Calculated properties

Compound  Space group  System  expt.  Functional  Remark  Result
cadmium hafnate  R$\bar{3}$  under 6 GPa pressure  -  SevenNet-l3i5 (machine-learned potential)  -  cell volume per atom 13.0 A^3/atom
VNi$_{7}$  P$\bar{6}$m2  -  -  r²SCAN  -  electronic density of states near the Fermi level (within about 0.2 eV) 1.500 states/eV per atom; arithmetic mean of the Voigt and Reuss shear moduli 86.87 GPa; Young's modulus (Voigt–Reuss–Hill average) 232.0 GPa; second-order elastic constant C$_{11}$ 368.4 GPa; second-order elastic constant C$_{12}$ 185.3 GPa; second-order elastic constant C$_{13}$ 147.1 GPa
BaMgCu  P4/nmm  -2% biaxial strain in the (001) plane  -  r²SCAN  -  strain component in the direction normal to (001) 2.604 %
MoCo$_{5}$Si$_{4}$  P4/mmm  -  -  MACE-MPA-0 (machine-learned potential)  -  second-order elastic constant C$_{44}$ 131.4 GPa; Hill-averaged Poisson ratio 0.328; polycrystalline longitudinal sound velocity 7.065 km/s; transverse wave speed c$_{T}$ in a polycrystalline solid 3.572 km/s; Θ$_{D}$ (elastic) 537.4 K
strontium orthovanadate  R$\bar{3}$m  (0001)-plane biaxial strain: +1.5%  unstrained Sr3V2O8 (trigonal R-3m): a = 5.622, c = 20.115 Å (300 K, powder XRD)  HSE06  -  lattice constant a 5.727 Å; cell length c 19.87 Å; ρ 4.348 g/cm^3; mean nearest-neighbour (NN) spacing 1.878 Å; min. Sr–1NN distance 2.407 Å; first-shell Sr bond distance (max.) 2.934 Å
NiTi  P31m  -  NiTi (P21/m): volume 13.69 Å³/atom (diffraction)  PBEsol  -  cell volume per atom 13.0 A^3/atom
In2GaAlN4  Amm2  +1% uniaxial strain along [100]  -  B3PW91  -  calculated E$_{g}$^dir 2.166 eV; median of the optical transition energies 8.073 eV
Co$_{4}$NiSi$_{5}$  P4/m  -  -  AM05  -  calculated electronic band gap 0.00 eV
Mn5Co  Cmmm  -  -  WC  doubtful: the run may have ended in a false, metastable or unconverged electronic or spin state  electronic density of states near the Fermi level (within about 0.2 eV) 1.483 states/eV per atom; largest atomic spin magnetic moment 0.007 μ_B
Cd5MgSe4Te2  P3m1  -  -  SOGGA  -  cell volume per atom 29.5 A^3/atom
chalcopyrite AgGaS2  I-42d  -  volume 21.30 Å³/atom (diffraction)  PET-OMat-S (machine-learned potential)  -  cell volume per atom 22.1 A^3/atom
C2MgN2Se2  P21/c  at 1.5 GPa  -  rVV10  -  hole effective mass (harmonic mean over directions) 0.821 m_e
RbMnSb  P4/nmm  on the lattice of RbMnAs  unstrained RbMnSb (P4/nmm): ordered moment 4.22 μB (for Mn, at 9.9 K, by neutron diffraction)  rev-vdW-DF2  doubtful: this method may have relaxed the cell to another structure than the given one  electronic density of states near the Fermi level (within about 0.2 eV) 0.533 states/eV per atom; largest atomic spin magnetic moment 3.290 μ_B; magnetocrystalline anisotropy per atom (positive favours an easy axis over an easy plane) 0.183 meV/atom; magnetocrystalline anisotropy energy per unit volume (positive values favor an easy axis) 0.958 MJ/m³; element-resolved orbital moment for the most magnetic element 0.042 μ_B
Co$_{2}$PtCu  Pmmm  -  -  PBEsol  -  cell volume per atom 12.0 A^3/atom
bismuthinite (bismuth sulfide)  Pnma  (100)-plane biaxial strain: +1.5%  -  rev-vdW-DF2  -  hole effective mass (harmonic mean over directions) 1.501 m_e; strain-induced change in total energy 2.760 meV/atom; mean in-plane stress σ$_{∥}$ (positive = tensile) 1.208 GPa
VSn2Se6  C2/m  +2% uniaxial strain along [010]  -  PBEsol+DMFT  -  largest screened d-shell local moment in the paramagnetic phase 1.329 μ_B; maximum instantaneous local moment of a d shell 2.090 μ_B; quasiparticle mass enhancement 1/Z 2.137
eta-uranium trioxide  -  sheared by +3.6% between the [100] and [010] axes  unstrained UO3 (phase not stated): band gap 2.3 eV  LDA+U  -  calculated electronic band gap 2.89 eV
V$_{8}$Au  I4/mmm  uniaxially strained by +2% along [001]  -  r²SCAN  -  cell volume per atom 13.8 A^3/atom
indium antimonide  P6$_{3}$/mmc  -  InSb (sphalerite, F-43m): band gap 0.18 eV (at Γ)  AM05  -  calculated electronic band gap 0.00 eV
InGaAl3P5  #160  under biaxial strain of +1.2% in the (0001) plane  -  PET-MAD-S 1.6 (machine-learned potential)  -  strain-induced change in total energy 3.225 meV/atom; mean in-plane stress σ$_{∥}$ (positive = tensile) 1.963 GPa
MgZnLa2Al2  Immm  -  -  r²SCAN  -  cell volume per atom 25.0 A^3/atom
C13H9NSe  P212121  at 1 GPa  -  r2SCAN+D3(BJ)  without LO-TO splitting  top zone-centre optical mode 3225 cm^-1
Hg$_{3}$Bi$_{2}$S$_{2}$Cl$_{8}$  C2/m  (100)-plane biaxial strain: +0.8%  -  rev-vdW-DF2  doubtful  hole effective mass (harmonic mean over directions) 3.142 m_e
BaSrZn$_{2}$Sn$_{2}$  P$\bar{3}$m1  -2.4% (0001) biaxial strain, out-of-plane dimension fixed  -  rMS-RPBEl  -  electronic density of states near the Fermi level (within about 0.2 eV) 0.286 states/eV per atom